Simulation summary

1. ZrSiS (P4/nmm): r2SCAN+D3 a 3.536 angstrom, lattice constant c 8.079 angstrom; vs experiment: a = 3.544 Å (tetragonal)
2. clausthalite (PbSe): DFT (LDA) frequency of the q = 0 transverse optical mode 56.0 cm-1; vs experiment: zone-centre TO phonon 44 cm⁻¹ (300 K)
3. LaNiC2 (Amm2): DFT-r2SCAN formation energy per atom -0.34 eV per atom
4. SrB4O7 (Pmn2_1): optB86b-vdW mean atomic volume 8.4 A^3/atom; vs experiment: volume 8.42 Å³/atom (diffraction)
5. B1 CsF: optB86b-vdW a 5.988 angstrom; vs experiment: a = 6.01 Å (rock-salt, 298 K)
6. tetragonal zircon BiVO4 (I4_1/amd): revTPSS formation energy per atom -1.95 eV per atom
7. CrOCl (Pmmn): optB86b-vdW computed band gap E_g 1.20 eV; vs experiment: band gap 2.8 eV (bulk)
8. AsI3 (R-3): vdW-DF3-opt2 (remark: it relaxed far from the starting structure) formation energy per atom -0.19 eV per atom; vs experiment: formation enthalpy -13.5 kcal/mol, or -0.146 eV/atom
9. AlV4S8 (F-43m): B3LYP a 10.032 angstrom; vs experiment: a = 9.656 Å (X-ray powder diffraction)
10. cubic Laves phase ZrMo2: r2SCAN0 total magnetic moment per atom 0.05 Bohr magnetons per atom
11. SrAl2O4 (P21): DFT-HSE06 computed band gap E_g 5.92 eV; vs experiment: band gap 6.5 eV
12. Heusler Ni2TiAl: RPBE total magnetic moment per atom 0.00 Bohr magnetons per atom
13. rock-salt YS (Fm-3m): r2SCAN0 bulk modulus K 105 GPa; vs experiment: bulk modulus 93 GPa
14. TiN: rVV10 mean atomic volume 9.8 A^3/atom; vs experiment: volume 9.51 Å³/atom (diffraction)
15. rhombohedral Bi (R-3m): DFT-r2SCAN mean atomic volume 36.6 A^3/atom; vs experiment: volume 35.39 Å³/atom (diffraction)
16. PbFeO(BO3) (Pnma): PBE+U bulk modulus K 53 GPa